[DFT-PBEsol] CsCl-type MgAu: density of states within about 0.2 eV of the Fermi energy = 0.275 states/eV per atom, mean carrier speed at the Fermi energy = 13.07 10⁵ m/s, G_VRH = 33.56 GPa, Young's modulus E in the Hill approximation = 89.99 GPa, elastic constant C11 = 113.0 GPa, elastic constant C12 = 84.59 GPa
[WC] SnGaLu [Imma]: density of states within about 0.2 eV of the Fermi energy = 0.524 states/eV per atom
[rVV10] BiMn [P6_3/mmc]: density of states within about 0.2 eV of the Fermi energy = 0.479 states/eV per atom, mean carrier speed at the Fermi energy = 5.446 10⁵ m/s, electron spin polarization in an energy window around E_F = 4.39 %, largest local spin magnetic moment μ_spin = 3.459 Bohr magnetons [experimental value: ordered moment = 3.5 μB (single crystal, for Mn, 300 K, single-crystal neutron diffraction)]
[WC] hexagonal NiSe [P6_3/mmc]: density of states within about 0.2 eV of the Fermi energy = 0.629 states/eV per atom, mean carrier speed at the Fermi energy = 4.257 10⁵ m/s
[PBEsol+D3(BJ)] Al, (001) in-plane biaxial strain of +2%: density of states within about 0.2 eV of the Fermi energy = 0.383 states/eV per atom, mean carrier speed at the Fermi energy = 14.99 10⁵ m/s, direction-averaged in-plane stress σ_ip (positive for tension) = 3.438 GPa
[r2SCAN+rVV10] Hg4Ni [Im-3m], under an applied pressure of 6 GPa (remark: doubtful): density of states within about 0.2 eV of the Fermi energy = 0.253 states/eV per atom
[LAK] InTe-II: density of states within about 0.2 eV of the Fermi energy = 0.516 states/eV per atom
[DFT-r2SCAN] SnTaS4, nanosheet, biaxially strained in plane by +2.4%: density of states within about 0.2 eV of the Fermi energy = 0.381 states/eV per atom
[DFT (LDA)] VCo2Si6 [P-3m1]: density of states within about 0.2 eV of the Fermi energy = 0.394 states/eV per atom
[DFT-r2SCAN] AlPt [P-6m2]: density of states within about 0.2 eV of the Fermi energy = 0.237 states/eV per atom, mean carrier speed at the Fermi energy = 10.17 10⁵ m/s
[DFT-r2SCAN] In2O3 [P-4m2], same cell size and shape as Gd2O3: density of states within about 0.2 eV of the Fermi energy = 0.163 states/eV per atom
[rev-vdW-DF2] Al3TiO6 [R3], (0001) in-plane biaxial strain of +2.25%: density of states within about 0.2 eV of the Fermi energy = 0.498 states/eV per atom, electron spin polarization in an energy window around E_F = 100 %, largest local spin magnetic moment μ_spin = 0.869 Bohr magnetons, strain energy = 13.53 meV/atom, direction-averaged in-plane stress σ_ip (positive for tension) = 10.48 GPa
[DFT-PBEsol] TiN, same cell size and shape as HfN: density of states within about 0.2 eV of the Fermi energy = 0.529 states/eV per atom, mean carrier speed at the Fermi energy = 5.962 10⁵ m/s, G_VRH = 107.8 GPa, Young's modulus E in the Hill approximation = 248.4 GPa, elastic constant C11 = 221.3 GPa, elastic constant C12 = 67.60 GPa [experimental value: unstrained TiN (NaCl type, Fm-3m): Young's modulus = 390 GPa; unstrained TiN (cubic, Fm-3m): shear modulus = 192 GPa]
[DFT-r2SCAN] AlPtMo3Nb3 [R3], ε = +2% along [0001], all other strain components zero: density of states within about 0.2 eV of the Fermi energy = 1.248 states/eV per atom
[SCAN] Pb2SiC [Pmm2]: density of states within about 0.2 eV of the Fermi energy = 0.321 states/eV per atom, mean carrier speed at the Fermi energy = 8.810 10⁵ m/s
[DFT (LDA)] TiZrN2 [R-3m], (0001) in-plane biaxial strain of +1%: density of states within about 0.2 eV of the Fermi energy = 0.386 states/eV per atom, strain energy = 2.887 meV/atom, direction-averaged in-plane stress σ_ip (positive for tension) = 4.676 GPa
[DFT (LDA)] CuSn3O4 [P4mm], at 1 GPa: density of states within about 0.2 eV of the Fermi energy = 0.198 states/eV per atom
[DFT (LDA)] VBC [P-6m2], +2.4% biaxial strain in the (11-20) plane, other dimensions held: density of states within about 0.2 eV of the Fermi energy = 0.645 states/eV per atom, mean carrier speed at the Fermi energy = 4.036 10⁵ m/s, strain energy = 15.04 meV/atom, direction-averaged in-plane stress σ_ip (positive for tension) = 13.62 GPa
[DFT-PBEsol] ScPdSn [F-43m], on the lattice of ThPdSn: density of states within about 0.2 eV of the Fermi energy = 1.047 states/eV per atom, mean carrier speed at the Fermi energy = 3.096 10⁵ m/s
[LDA+SOC] ReZrS4 [P-6m2], (0001) in-plane biaxial strain of -1%: density of states within about 0.2 eV of the Fermi energy = 0.623 states/eV per atom
[DFT-r2SCAN] FeBi2ScO6 [C2/m], same cell size and shape as RuBi2FeO6: density of states within about 0.2 eV of the Fermi energy = 0.315 states/eV per atom, electron spin polarization in an energy window around E_F = -66.92 %, largest local spin magnetic moment μ_spin = 2.400 Bohr magnetons
[PW91] MoCrTaC3 [P3m1], (0001) in-plane biaxial strain of +2%: density of states within about 0.2 eV of the Fermi energy = 0.447 states/eV per atom, electron spin polarization in an energy window around E_F = -3.95 %, largest local spin magnetic moment μ_spin = 2.003 Bohr magnetons
[DFT-PBE] SnGeSi3 [R3m]: density of states within about 0.2 eV of the Fermi energy = 0.038 states/eV per atom
[DFT-PBEsol] Al2Ni2CoTi [Amm2], +0.8% strain applied along the [010] axis: density of states within about 0.2 eV of the Fermi energy = 0.653 states/eV per atom, strain energy = 0.504 meV/atom, applied uniaxial stress (σ > 0 for tension) = 1.569 GPa